{"compound": "ilmenite ferrous titanate", "space_group": "R-3", "method": "r2SCAN+rVV10", "volume per atom [Å3/atom]": 10, "experiment": "volume = 10.53 Å³/atom (diffraction)"}
{"compound": "cubic intermetallic GdIn3", "space_group": "Pm-3m", "method": "optB88-vdW", "volume per atom [Å3/atom]": 25}
{"compound": "HoAu2", "space_group": "I4/mmm", "method": "B3LYP", "formation energy [eV atom⁻¹]": -1.0}
{"compound": "Bi12SiO20", "space_group": "I23", "method": "r2SCAN+D4", "lattice constant a [angstrom]": 10.095, "experiment": "a = 10.1 Å (cubic, single crystal)"}
{"compound": "SrBi2Nb2O9", "space_group": "Cmc21", "method": "PBE", "calculated minimum vertical gap between the valence and conduction bands [eV]": 2.59, "experiment": "band gap = 3.43 eV (orthorhombic)"}
{"compound": "rock-salt chromium mononitride", "method": "revTPSS", "remark": "the same as without the splitting, since it is a metal in revTPSS", "top Γ-point phonon frequency ν_max with the long-range dipole-dipole (LO-TO) correction [1/cm]": 556}
{"compound": "cubic perovskite calcium titanium oxide", "method": "rev-vdW-DF2", "lattice constant a [angstrom]": 3.859, "experiment": "a = 3.897 Å (cubic perovskite, high-temperature phase, above about 1400 C)"}
{"compound": "monoclinic boron carbide (B4C)", "space_group": "Cm", "method": "HSE06+D3", "calculated minimum vertical gap between the valence and conduction bands [eV]": 4.12, "experiment": "B4C (R-3m): band gap = 2.09 eV (boron carbide, exact stoichiometry not stated; later revised value)"}
{"compound": "Hg3AsS4Cl", "space_group": "P63mc", "method": "r2SCAN", "lattice constant a [angstrom]": 7.511, "c-axis length [angstrom]": 9.263, "experiment": "a = 7.451, c = 9.003 Å (hexagonal)"}
{"compound": "trigonal antimony triiodide", "method": "RPBE", "remark": "it relaxed far from the starting structure", "formation energy [eV atom⁻¹]": -0.4, "experiment": "formation enthalpy = -24 kcal/mol (298 K)"}
{"compound": "stibnite Sb2S3", "space_group": "Pnma", "method": "r2SCAN", "atomization energy per atom [eV atom⁻¹]": 3.09, "experiment": "cohesive energy = 3.12 eV per atom (heats of formation)"}
{"compound": "wurtzite silver(I) iodide", "method": "BLYP", "lattice constant a [angstrom]": 4.816, "c-axis length [angstrom]": 7.894, "experiment": "a = 4.58, c = 7.49 Å (hexagonal, X-ray diffraction)"}
{"compound": "orthorhombic vanadium(III) oxide chloride (VOCl)", "space_group": "Pmmn", "method": "revTPSS", "remark": "it relaxed far from the starting structure", "formation energy [eV atom⁻¹]": -1.9, "experiment": "formation enthalpy = -149 kcal/mol"}
{"compound": "tetragonal copper iron selenide (CuFeSe2)", "space_group": "P-42m", "method": "optB88-vdW", "remark": "in its own antiferromagnetic order", "net spin moment [Bohr magnetons per atom]": 0.0}
{"compound": "TiCl4", "space_group": "P21/c", "method": "r2SCAN", "lattice constant a [angstrom]": 9.919, "cell length b [angstrom]": 6.630, "c-axis length [angstrom]": 9.940, "beta [deg]": 102.02}
{"compound": "rhombohedral boron suboxide (B6O)", "space_group": "R-3m", "method": "LAK", "calculated minimum vertical gap between the valence and conduction bands [eV]": 2.32}